Crystal & Space group & Case & Functional & Remark & Result & experiment \\
\hline
zinc-blende AlSb & - & - & AM05 & - & V/N 29.3 A^3/atom & volume = 28.86 Å³/atom (diffraction) \\
HfZr2Co3Ni3Ga3 & Imm2 & - & r²SCAN & doubtful & V/N 14.0 A^3/atom & - \\
Ir$_{2}$Mn & Cmmm, #65 & - & MACE-MPA-0 (machine-learned potential) & - & bulk modulus 243 GPa & - \\
BaI$_{3}$K & Cmcm, #63 & - & PBEsol & - & mean electronic dielectric constant ε$_{∞}$ 3.462; orientationally averaged refractive index in the long-wavelength limit 1.861 & - \\
ZnSiF6 & R-3 & - & r²SCAN & - & density ρ 3.902 g/cm^3; average distance from each atom to its closest neighbor 1.734 Å; cell parameter a 4.871 Å; c-axis lattice parameter 12.89 Å; average distance from the Zn site to its 6 nearest neighbors 2.024 Å & - \\
AsBrSe & P3m1, #156 & using the AsSeCl cell parameters & HLE16 & - & calculated bandgap 1.29 eV & - \\
BiCuSn & F$\bar{4}$3m, #216 & - & PET-OMat-S (machine-learned potential) & - & shear modulus (VRH average) 5.90 GPa; modulus of elasticity (Hill average) 17.11 GPa; second-order elastic constant C$_{11}$ 92.35 GPa; second-order elastic constant C$_{12}$ 38.25 GPa; second-order elastic constant C$_{44}$ 0.44 GPa; ν (Hill average) 0.449 & - \\
Ag$_{3}$SbTe$_{4}$ & C2/m, #12 & - & PBEsol & - & DOS within ~0.4 eV of E$_{F}$ 0.423 states/eV per atom & - \\
CaNiAgSi2 & I-4m2 & on the lattice of CaNiCuSi2 & HSE06 & - & DOS within ~0.2 eV of E$_{F}$ 0.354 states/eV per atom & - \\
B2 PdAl & Pm-3m & - & r²SCAN+rVV10 & - & V/N 14.1 A^3/atom & - \\
ZnCdSSe & Cm & at 0.5 GPa & r²SCAN & without LO-TO splitting & highest-frequency Γ mode without LO–TO splitting 301 1/cm & - \\
AuI$_{2}$Li$_{4}$N & Immm, #71 & - & PBEsol & - & heat of formation -0.82 eV per atom & - \\